Formula & Space group & Case & Functional & Remark & Result & measured \\
\hline
Cs2AgRhF6 & Fm-3m & - & DD-r2SCANH & - & computed E_g (direct) 5.849 eV & - \\
HgZn2Te3 & Imm2 & - & DFT-r2SCAN & - & lowest q = 0 optical phonon frequency ν_opt (minus sign if imaginary) 30.31 1/cm; average κ_L at 300 K 2.639 W/mK; Tr(κ_L)/3 at 300 K with zero isotopic mass variance 2.665 W/mK & - \\
ZrSe2S6 & C2/m & - & HSE06+D3(BJ) & - & V/N 20.9 Å3/atom & - \\
La2AuSi & Amm2 & - & DFT-HSE06 & - & V/N 27.3 Å3/atom & - \\
Ti5Ru & Cmmm & +3% uniaxial strain along [100], other dimensions held & DFT-r2SCAN & - & density of states N(E) averaged over approximately E_F ± 0.2 eV 1.144 states/eV per atom; energy relative to the unstrained structure 9.989 meV per atom; uniaxial tensile stress (negative in compression) 6.471 GPa & - \\
Ca2Rh3 & Immm & - & DFT-r2SCAN & - & crystal density 6.351 g/cm³; average distance from each atom to its closest neighbor 2.703 Å; cell length a 4.452 Å; unit-cell edge length b 5.090 Å; length of lattice vector c 8.973 Å; d_avg (Rh site to first-shell neighbours) 2.823 Å & - \\
SrN2 (strontium pernitride) & I4/mmm & - & rVV10 & - & density of states N(E) averaged over approximately E_F ± 0.2 eV 0.527 states/eV per atom; Fermi-surface average of v_F 4.995 10⁵ m/s; isotropically averaged Drude plasma energy 4.936 eV; bare in-plane plasma frequency ω_p,ab 4.118 eV; Drude plasma energy ħω_p along the c axis 6.260 eV; mean ρ_0 × λ over crystal directions 11.25 10⁻¹⁶ Ω m² & - \\
In3As2 & R-3m & keeping the Sc3As2 lattice & DFT-PBEsol & - & lowest q = 0 optical phonon frequency ν_opt (minus sign if imaginary) 65.03 1/cm & - \\
Rb2PBr5 & I4mm & - & DFT-r2SCAN & without LO-TO splitting & highest-frequency Γ mode without LO–TO splitting 381 1/cm & - \\
Au2CdSiTe4 & I-42m & - & BEEF-vdW & - & V/N 32.7 Å3/atom & - \\
Zr2GeN & P63/mmc & - & DFT-PBEsol & - & density of states N(E) averaged over approximately E_F ± 0.2 eV 0.404 states/eV per atom; Hill-averaged shear modulus G_H 84.54 GPa; VRH-averaged elastic modulus E 217.3 GPa; C11 247.8 GPa; C12 104.8 GPa; C13 137.8 GPa & - \\
Cs2AgCl & Cmcm & - & DFT-r2SCAN & - & cell length a 5.095 Å; unit-cell edge length b 28.14 Å; length of lattice vector c 4.984 Å; crystal density 3.803 g/cm³; average distance from each atom to its closest neighbor 3.310 Å & - \\
BaSr3H4N4 & Imm2 & - & DFT-r2SCAN & - & ε_∞ (isotropic average) 4.091; directionally averaged long-wavelength refractive index 2.023 & - \\
Sr2CdI6 & P-31m & at 4.5 GPa & MACE-MPA-0+D3(BJ) (machine-learned potential) & - & V/N 34.8 Å3/atom & - \\
chalcopyrite CuInSe2 & I-42d & - & DFT-PBEsol & without LO-TO splitting & highest-frequency Γ mode without LO–TO splitting 211 1/cm & highest zone-centre phonon = 212 cm⁻¹ (unpolarised far-infrared reflectivity) \\
Mg4ZnSe5 & R3m & - & PBEsol+U & - & V/N 25.4 Å3/atom & - \\
MgScCu4 & F-43m & - & DFT-PBEsol & - & lowest q = 0 optical phonon frequency ν_opt (minus sign if imaginary) 117.1 1/cm; electron-phonon coupling constant λ 0.262; electron mean free path λ (300 K) 9.512 nm & - \\
Nb2CN & Imm2 & - & optB86b-vdW & - & density of states N(E) averaged over approximately E_F ± 0.4 eV 0.517 states/eV per atom & - \\
CaAu2 & Imma & keeping the CaZn2 lattice & DFT-HSE06 & - & computed bandgap energy 0.00 eV & - \\
FrCsTiCl6 & F-43m & - & optB86b-vdW & - & average electron effective mass 2.67 m₀ & - \\
ScZrSi2As2 & P4mm & - & r2SCAN+SOC & - & E_f -0.72 eV per atom & - \\
W2TiC3 & Cm & - & r2SCAN+SOC & - & computed bandgap energy 0.00 eV & - \\
MgZnS2 & P3m1 & +2.4% biaxial strain in the (0001) plane & DFT-PBEsol & - & computed bandgap energy 2.12 eV & - \\
CaAg2La & Fm-3m & - & DFT-r2SCAN & - & V/N 26.3 Å3/atom & - \\
MgHfZn & I4mm & - & r2SCAN+rVV10 & - & in-plane ρ_0 × λ (⊥ c) 10.09 10⁻¹⁶ Ω m²; ρλ along the c-axis 33.83 10⁻¹⁶ Ω m² & - \\
In4Ga3P3As4 & R3m & ε_[0001] = +1.5%, uniaxial & DFT-PBEsol & without LO-TO splitting & highest-frequency Γ mode without LO–TO splitting 346 1/cm & - \\
IrSi2 & Cmce & - & r2SCAN+SOC & - & V/N 14.7 Å3/atom & - \\
ZnAlBO4 & I-4 & - & HSE06+BSE & - & electron–hole binding energy of the lowest direct excitonic state 0.589 eV; spectral position of the lowest-energy bright exciton 5.804 eV; 589 nm refractive index with excitonic contributions included 1.777 & - \\
ZrPd2Ga & P63/mmc & - & DFT-PBEsol & without LO-TO splitting & highest-frequency Γ mode without LO–TO splitting 220 1/cm & - \\
wurtzite-stannite Cu2CdSiSe4 & - & ε_[010] = +1%, uniaxial & M08-SO & - & computed E_g (direct) 3.704 eV & - \\
RbI (rubidium iodide) & F-43m & - & mTASK & - & computed bandgap energy 7.75 eV & RbI (rocksalt, Fm-3m): band gap = 6.1 eV \\
15R-zinc monosulfide & R3m & (0001) biaxial strain, ε_∥ = +4.5%, ε_⊥ = 0 & DFT (LDA) & doubtful: a label or description may not fit the structure that was computed & computed E_g (direct) 1.536 eV & unstrained ZnS (sphalerite, F-43m): band gap = 3.6 eV (at Γ) \\